{"formula": "NbTaC2", "sg": "P-6m2", "xc": "PBE", "theoretical density [g/cm3]": 9.392, "mean nearest-neighbour distance [angstrom]": 2.139, "a [angstrom]": 3.705, "lattice constant c [angstrom]": 4.431, "average distance from the Ta site to its 4 nearest neighbors [angstrom]": 2.158}
{"formula": "zinc-blende GaN", "case": "at 3 GPa", "xc": "optB88-vdW", "electron effective mass [m₀]": 0.15, "experimental value": "GaN (zincblende, F-43m) at ambient pressure: electron mass = 0.15 m_e"}
{"formula": "tetragonal K3Mn2F7", "sg": "I4/mmm, No. 139", "xc": "PBE+U", "maximum local spin moment [μ_B]": 4.650}
{"formula": "LaYV2O6", "sg": "P-3m1", "case": "spins alternating (0001) planes", "xc": "PBEsol", "magnetic moment [μB/atom]": 0.0}
{"formula": "hexagonal Mo3VS8", "sg": "P-6m2, No. 187", "xc": "LDA", "N(E) within ~0.4 eV of E_F [states/eV per atom]": 0.207, "maximum local spin moment [μ_B]": 0.000}
{"formula": "rhombohedral ordered Ga0.125Al0.875P", "sg": "R3m, No. 160", "case": "+2% biaxial strain in the (11-20) plane, other dimensions held", "xc": "PBEsol", "mean nearest-neighbour distance [angstrom]": 2.392, "minimum first-shell distance around Al [angstrom]": 2.390, "distance from Al to its farthest first-shell neighbor [angstrom]": 2.409}
{"formula": "Ba2TiSnO6", "sg": "Fm-3m", "xc": "SevenNet-l3i5 (machine-learned potential)", "Hill-averaged shear modulus G_H [GPa]": 92.43, "Young's modulus (Voigt–Reuss–Hill average) [GPa]": 230.0, "c11 [GPa]": 257.5, "c12 [GPa]": 95.79, "c44 [GPa]": 101.1, "VRH Poisson's ratio": 0.244}
{"formula": "rhombohedral ordered Mg0.5Cd0.5S", "sg": "R-3m, No. 166", "xc": "PBE", "remark": "doubtful", "m_h* (harmonic average over directions) [m₀]": 0.778}
{"formula": "tetragonal BaHfS3", "sg": "P4mm, No. 99", "xc": "GW (G0W0 from PBE)", "calculated E_gap [eV]": 1.3}
{"formula": "orthorhombic TiNb3O8", "sg": "Immm, No. 71", "case": "-2% biaxial strain in the (001) plane", "xc": "PBEsol", "calculated E_gap [eV]": 0.0}
{"formula": "monoclinic Au2Ni3Sn2", "sg": "Cm, No. 8", "case": "-2.4% uniaxial strain along [010]", "xc": "PBE", "atomic volume [Å^3/atom]": 17}
{"formula": "hexagonal SiO2", "sg": "P6522, No. 179", "case": "+1.5% uniaxial strain along [0001]", "xc": "non-SCC DFTB (tight binding)", "strain energy [meV per atom]": 1.110, "axial stress under uniaxial loading (tensile positive) [GPa]": 1.405}
{"formula": "trigonal CuCdGaO3", "sg": "P3m1, No. 156", "xc": "MACE-MPA-0 (machine-learned potential)", "frequency of the lowest Γ-point optical mode (negative values denote imaginary frequencies) [cm-1]": -32.31}
{"formula": "trigonal LaScO3", "sg": "P3m1, No. 156", "case": "at 1.5 GPa", "xc": "WC", "atomic volume [Å^3/atom]": 13, "experimental value": "LaScO3 (Pnma) at ambient pressure: volume = 13.31 Å³/atom (diffraction)"}
{"formula": "monoclinic Pd3PtGe2Si2", "sg": "Pm, No. 6", "xc": "MACE-MPA-0 (machine-learned potential)", "remark": "without LO-TO splitting", "highest optical phonon frequency at Γ [cm-1]": 314}
{"formula": "CuAu-ordered GaAlN2", "sg": "P-4m2", "xc": "HSE06", "calculated E_gap [eV]": 4.1}
{"formula": "trigonal Ni2Al3", "sg": "P-3m1, No. 164", "case": "on the lattice of Pt2Al3", "xc": "PW91", "calculated E_gap [eV]": 0.0}
{"formula": "InGa2Sb3", "sg": "C222", "xc": "PBE+D3", "remark": "doubtful: it includes the strain energy of another functional's geometry", "formation enthalpy [eV per atom]": -0.1}
{"formula": "monoclinic ordered Zr0.25Ti0.75O2", "sg": "C2/m, No. 12", "case": "+1% biaxial strain in the (001) plane", "xc": "GFN1-xTB (tight binding)", "strain energy [meV per atom]": 1.438, "mean in-plane stress (negative in compression) [GPa]": 2.398}
{"formula": "trigonal Mo2IrCo", "sg": "P3m1, No. 156", "case": "+1% biaxial strain in the (0001) plane", "xc": "PBEsol", "magnetic moment [μB/atom]": 0.2}
{"formula": "rhombohedral Li7TaO6", "sg": "R3, No. 146", "case": "-0.5% uniaxial strain along [0001]", "xc": "HSE06@PBE", "calculated E_gap [eV]": 6.5}
{"formula": "rhombohedral BiIn3O6", "sg": "R3, No. 146", "xc": "LDA", "formation enthalpy [eV per atom]": -1.9}
{"formula": "ordered Sn0.5Ge0.5Te", "case": "2D form, +1% biaxial strain in its plane", "xc": "revPBE", "remark": "doubtful", "ionization energy [eV]": 4.1}
{"formula": "rhombohedral Ag5NCl2", "sg": "R-3m, No. 166", "xc": "PET-OMat-S (machine-learned potential)", "formation enthalpy [eV per atom]": 0.2}